Computed values

Task: estimate the DFT-PBE result for Rb2Sn2O3 [R-3m].
Answer: lattice parameter a 6.238 Å, cell parameter along the c axis 15.34 Å, theoretical density 4.398 g/cm³, mean distance to the closest neighbouring atom 2.380 Å, minimum distance from O to its nearest neighbors 2.083 Å and maximum distance from O to its first-shell neighbors 2.083 Å
In the lab, it shows a = 6.086, c = 15.101 Å (diffraction).

Task: estimate the DFT-PBEsol result for Mn2PtPd5 [P4/mmm].
Answer: lattice parameter a 3.848 Å, cell parameter along the c axis 7.722 Å, theoretical density 12.15 g/cm³ and mean distance to the closest neighbouring atom 2.721 Å

Q: What does DFT-r2SCAN give for NiPdGe<sub>2</sub> [Pmn2<sub>1</sub>] ((001) plane strained biaxially by -1.5%)?
A: The lattice parameter a is 3.467 Å, the unit-cell edge length b is 5.474 Å, the cell parameter along the c axis is 6.157 Å, the theoretical density is 8.821 g/cm³, the mean distance to the closest neighbouring atom is 2.407 Å and the minimum distance from Ni to its nearest neighbors is 2.420 Å.

Task: estimate the PBE+D3(BJ) result for Hf<sub>2</sub>ZrS<sub>6</sub> [R-3].
Answer: lattice parameter a 6.252 Å, cell parameter along the c axis 17.23 Å, theoretical density 5.471 g/cm³, mean distance to the closest neighbouring atom 2.538 Å, minimum distance from Hf to its nearest neighbors 2.535 Å and maximum distance from Hf to its first-shell neighbors 2.536 Å